{"formula": "orthorhombic Na2AgP", "sg": "Cmcm", "xc": "r2SCAN", "volume [Å³/atom]": 21.4}
{"formula": "triclinic C42H24N16Se2", "sg": "P-1", "xc": "rVV10", "volume [Å³/atom]": 11.4}
{"formula": "AlB3As4", "sg": "R3m", "case": "+2% uniaxial strain along [1-100]", "xc": "GFN1-xTB (tight binding)", "volume [Å³/atom]": 15.2}
{"formula": "perovskite LaLuO3", "xc": "MACE-MPA-0+D3(BJ) (machine-learned potential)", "volume [Å³/atom]": 14.3}
{"formula": "α-CO", "xc": "rev-vdW-DF2", "volume [Å³/atom]": 21.1}
{"formula": "tetragonal Fe2InSi", "sg": "P4/mmm", "xc": "HSE06", "remark": "doubtful: the cell isn't fully relaxed", "volume [Å³/atom]": 14.8}
{"formula": "tetragonal Mg2ZnO3", "sg": "I4/mmm", "case": "+1% biaxial strain in the (100) plane", "xc": "LDA", "volume [Å³/atom]": 9.5}
{"formula": "tetragonal TeO2", "sg": "P42/mbc", "xc": "PET-OMAD-S+D3(BJ) (machine-learned potential)", "volume [Å³/atom]": 15.0, "experiment": "TeO2 (P41212): volume = 14.70 Å³/atom (diffraction)"}
{"formula": "BaYb2NiO5", "sg": "Immm", "case": "-0.75% uniaxial strain along [001]", "xc": "PET-OMat-S (machine-learned potential)", "volume [Å³/atom]": 13.4, "experiment": "unstrained BaYb2NiO5 (Immm): volume = 13.11 Å³/atom (diffraction)"}
{"formula": "orthorhombic LaRu2Ge", "sg": "Cmcm", "xc": "r2SCAN", "volume [Å³/atom]": 19.8}
{"formula": "trigonal SbS", "sg": "P-3m1", "case": "-0.5% biaxial strain in the (0001) plane", "xc": "PBEsol+D3", "remark": "doubtful: it relaxed to a cell whose proportions differ from the given one's by over 8%", "volume [Å³/atom]": 23.8}
{"formula": "tetragonal Sr2Pt4AgSb3", "sg": "P-4m2", "case": "-3% uniaxial strain along [001]", "xc": "PET-MAD-S 1.6 (machine-learned potential)", "volume [Å³/atom]": 22.6}